Simulation summary

Crystal & Symmetry & Case & expt. & Theory & Remark & Highest zone-center phonon frequency [cm-1] \\
\hline
L12 Ga$_{3}$Lu & - & +3% axial strain in the [111] direction & - & BLYP & without LO-TO splitting & 148 \\
K3LiCr2O8 & P-3m1 & - & - & SevenNet-0 (machine-learned potential) & without LO-TO splitting & 962 \\
GeSc$_{2}$STe$_{3}$ & Imm2 & - & - & SevenNet-0 (machine-learned potential) & doubtful: it relaxed to a cell whose proportions differ from the given one's by over 8%; without LO-TO splitting & 292 \\
SnGeSeTe & P4mm & - & - & PET-OMat-S (machine-learned potential) & without LO-TO splitting & 172 \\
CaHBr (calcium hydride bromide) & P4/nmm & under biaxial strain of +2% in the (001) plane & - & PBE+D3 & without LO-TO splitting & 989 \\
In$_{10}$P$_{8}$SbAs & Pm & - & - & PET-MAD-S 1.6+D3(BJ) (machine-learned potential) & without LO-TO splitting & 337 \\
ZnSe & F-43m & on the lattice of ZnS & unstrained ZnSe (zinc blende, F-43m): highest zone-centre phonon = 205 cm⁻¹ (powder, 300 K, Raman scattering) & PBEsol & without LO-TO splitting & 267 \\
Ga$_{2}$BiN$_{3}$ & P3m1 & - & - & PBE & without LO-TO splitting & 587 \\